Calculated properties

WHfS4 (space group P-3m1) (on the lattice of WMoS4) was studied in GGA-PBE, where its DOS within ~0.4 eV of EF equals 0.160 states/eV per atom.

Within GGA-PBEsol, HfZr3S8 (space group Pmmm) is found to have a DOS within ~0.4 eV of EF of 0.251 states/eV per atom.

MoReS₈Sn₂ (space group Pmm2) (-0.5% strain applied along the [001] axis) was studied in LDA, where its DOS within ~0.4 eV of EF equals 0.345 states/eV per atom.

Within GGA-PBE, Sb₂Sn₃Te₆ (space group C2/m) ((010) in-plane biaxial strain of +1.5%, no out-of-plane cell relaxation) is found to have a DOS within ~0.4 eV of EF of 0.351 states/eV per atom.

Within GFN1-xTB (tight binding), ReSSe₇W₃ (space group P3m1) (remark: doubtful: it relaxed to a cell whose proportions differ from the given one's by over 8%) is found to have a DOS within ~0.4 eV of EF of 0.274 states/eV per atom.

In₆NP₃Sb₂ (space group P3m1) was studied in r²SCAN, where its DOS within ~0.4 eV of EF equals 0.072 states/eV per atom.

Within GGA-PBE, N₄NbSc₂Ta (space group P3m1) (external pressure of 5 GPa) is found to have a DOS within ~0.4 eV of EF of 0.120 states/eV per atom.

Within GGA-PBEsol, As₈Ge₃Si₂Sn (space group Pm) is found to have a DOS within ~0.4 eV of EF of 0.237 states/eV per atom.

KCoF3 (space group P4/mmm) (at 1.5 GPa) was studied in LDA, where its DOS within ~0.4 eV of EF equals 0.715 states/eV per atom and its max. atomic spin moment ms equals 2.567 μ_B. In the lab, KCoF3 (P4/mmm) at ambient pressure shows an ordered moment of 3.33 μB (powder, for Co, neutron diffraction).

Within AM05, copper thiochromite (space group Fd3̄m) (external pressure of 1.5 GPa) is found to have a DOS within ~0.4 eV of EF of 0.452 states/eV per atom, a spin polarization ratio near the Fermi energy of 80.44 % and a max. atomic spin moment ms of 2.728 μ_B.

Zr3Mo2AlN6 (space group P3m1) (+3% uniaxial strain along [0001]) was studied in r²SCAN+SOC, where its DOS within ~0.4 eV of EF equals 0.328 states/eV per atom.

Within r²SCAN+rVV10, monteponite (cadmium monoxide) (remark: doubtful) is found to have a DOS within ~0.4 eV of EF of 0.025 states/eV per atom.

B₈Re₃W (space group Imm2) ((001) in-plane biaxial strain of +2.4%, no out-of-plane cell relaxation) was studied in GGA-PBEsol, where its DOS within ~0.4 eV of EF equals 0.272 states/eV per atom and its average in-plane stress (σxx + σyy)/2 (tensile > 0) equals 20.43 GPa.

CGeSi₈Sn₆ (space group Cm) was studied in GGA-PBEsol, where its DOS within ~0.4 eV of EF equals 0.224 states/eV per atom.

Within GGA-PBEsol, AgInO (space group Cmme) (external pressure of 15 GPa) is found to have a DOS within ~0.4 eV of EF of 0.156 states/eV per atom.

Within r²SCAN+rVV10, RuCo2IrSi8 (space group Pmmm) is found to have a DOS within ~0.4 eV of EF of 0.322 states/eV per atom.

Within r²SCAN+rVV10, Br₄Sb (space group Cmmm) (remark: doubtful) is found to have a DOS within ~0.4 eV of EF of 0.206 states/eV per atom.

Within PW91, Hf₃O₈W (space group Amm2) (remark: doubtful) is found to have a DOS within ~0.4 eV of EF of 0.359 states/eV per atom.

WNbAl10 (space group P312) (-1% uniaxial strain along [0001]) was studied in GGA-PBEsol (remark: doubtful), where its DOS within ~0.4 eV of EF equals 0.296 states/eV per atom.

Mo₂Si₈TiZr (space group Pm) was studied in optB88-vdW, where its DOS within ~0.4 eV of EF equals 0.408 states/eV per atom.

CdSb₄ (space group P2₁/c) was studied in GGA-PBE, where its DOS within ~0.4 eV of EF equals 0.211 states/eV per atom.

Within GGA-PBE, Hf₃Nb₂Te₁₀ (space group P3̄m1) (using the Hf₃V₂Te₁₀ cell parameters) (remark: doubtful: the average over energy may be far from the value at the Fermi level itself, and can even change the other way) is found to have a DOS within ~0.4 eV of EF of 0.420 states/eV per atom.

fcc palladium was studied in GGA-PBEsol (remark: doubtful), where its DOS within ~0.4 eV of EF equals 1.630 states/eV per atom.

Within revPBE, C₃Hf₄Si (space group P6₃/mmc) (remark: doubtful) is found to have a DOS within ~0.4 eV of EF of 0.196 states/eV per atom.